According to r2SCAN+rVV10, orthorhombic As4CuFe3K2 in C222 has an E_f of -0.3 eV per atom.
According to r2SCAN+rVV10, triclinic CrCs2I4 in P-1 has an E_f of -1.3 eV per atom.
At the r2SCAN+U level, layered LiCoO2 in R-3m shows an E_f of -1.7 eV per atom. Experiment gives it a formation enthalpy of -1.761 eV/atom (powder, 300 K).
According to r2SCAN, hexagonal F6LuY in P-6m2 has an E_f of -4.4 eV per atom.
According to r2SCAN+rVV10, cubic AgLi2Sb in Fm-3m has an E_f of -0.4 eV per atom.
According to r2SCAN+U+rVV10, monoclinic Cl2I2W in C2/m has an E_f of -0.6 eV per atom.
At the r2SCAN+rVV10 level, triclinic Au2F21Sc5 in P-1 shows an E_f of -3.4 eV per atom.
At the r2SCAN level, cubic Ir2PbS4 in Fd-3m shows an E_f of -0.4 eV per atom.
At the r2SCAN level, orthorhombic NdNiO3 shows an E_f of -2.5 eV per atom.
According to r2SCAN+U, CuCoO2 in P63/mmc (no spin) has an E_f of -1.1 eV per atom.
According to r2SCAN+U, CsCo2F7 in Pmc21 has an E_f of -2.4 eV per atom.
According to r2SCAN, trigonal H6SrY2 in P-3m1 has an E_f of -0.7 eV per atom.
At the r2SCAN level, β-Zr (ISPIN = 1) shows an E_f of 0.1 eV per atom.
According to r2SCAN+rVV10, trigonal MgMn2P2 in P-3m1 has an E_f of -0.6 eV per atom.
At the r2SCAN level, trigonal CsNi3PbSn4 in P3m1 shows an E_f of -0.2 eV per atom.
According to r2SCAN, monoclinic B8Ba3O16Sr in P2 has an E_f of -2.9 eV per atom.
According to r2SCAN+rVV10, Eu3Ga2F8 in I4/mmm has an E_f of -3.4 eV per atom.
According to PBE, tetragonal MgPt2Ru2Ta3 in P4/nmm has an E_f of -0.4 eV per atom.
According to HSE06, AgInTe2 in P-4m2 has an E_f of -0.4 eV per atom. Measurements on AgInTe2 (I-42d) find a formation enthalpy of -115 kJ/mol (at 298 K, by electromotive force measurements).
At the r2SCAN level, tetragonal MnNNa2 in P4/nmm shows an E_f of -0.3 eV per atom.
At the PBE level, orthorhombic BCo4Fe3 in Cmcm shows an E_f of -0.1 eV per atom.
According to r2SCAN+rVV10, monoclinic CrN2Sc in C2/c has an E_f of -1.6 eV per atom.
At the r2SCAN level, hexagonal AlFe3NbTi in P63mc shows an E_f of -0.2 eV per atom.
According to r2SCAN, monoclinic Cr2H13Li4 in C2/m has an E_f of -0.2 eV per atom.